r²SCAN run on Pb2S3SeSn2 (10-10) (R-3m), 6.0-Å-thick slab finished: valence band maximum below the vacuum level = 4.32 eV
r2SCAN+D3(BJ) run on Al2Ga3InN6 (100) (C2), 14.4-Å-thick slab finished: valence band maximum below the vacuum level = 5.90 eV
r²SCAN run on As2Cs2Ga2O, (110) surface slab, thickness: approx. 8 Å, indexing: ordered cell, substitution: K for outermost Cs finished: valence band maximum below the vacuum level = 3.54 eV
HSEsol run on AlNOZn (100) (Pca2_1), 8.2-Å-thick slab finished: valence band maximum below the vacuum level = 6.30 eV
HISS+SOC run on ordered InP0.5Sb0.5 (010) (Cm), 8.8-Å-thick slab finished: valence band maximum below the vacuum level = 5.41 eV
PBEsol run on ordered InP0.8Sb0.2, (010) surface slab, around 11 Å thick, {110} surface in the parent cubic setting finished: valence band maximum below the vacuum level = 4.66 eV
LDA run on AgLaO (100) (P4/nmm), 6.0-Å-thick slab finished: valence band maximum below the vacuum level = 2.74 eV
mBEEF run on GeSi5 (010) (P2_1/m), slab thickness 5.8 Å, H-passivated finished: valence band maximum below the vacuum level = 5.30 eV
PBEsol run on LiO6Si2Ti pyroxene (001), 9.9-Å-thick slab finished: valence band maximum below the vacuum level = 5.71 eV
LDA run on CdS (11-20) (R3m), 4.1-Å-thick slab finished: valence band maximum below the vacuum level = 6.31 eV [lab value: CdS (P63mc): ionisation energy = 7.26 eV (photoemission)]
PBEsol+D3(BJ) run on Cl6Li2Te (P-31m), 2D form, 2L finished: valence band maximum below the vacuum level = 7.17 eV
WC run on InAlPAs (Cm), (010) surface, 6.1 Å film finished: valence band maximum below the vacuum level = 5.28 eV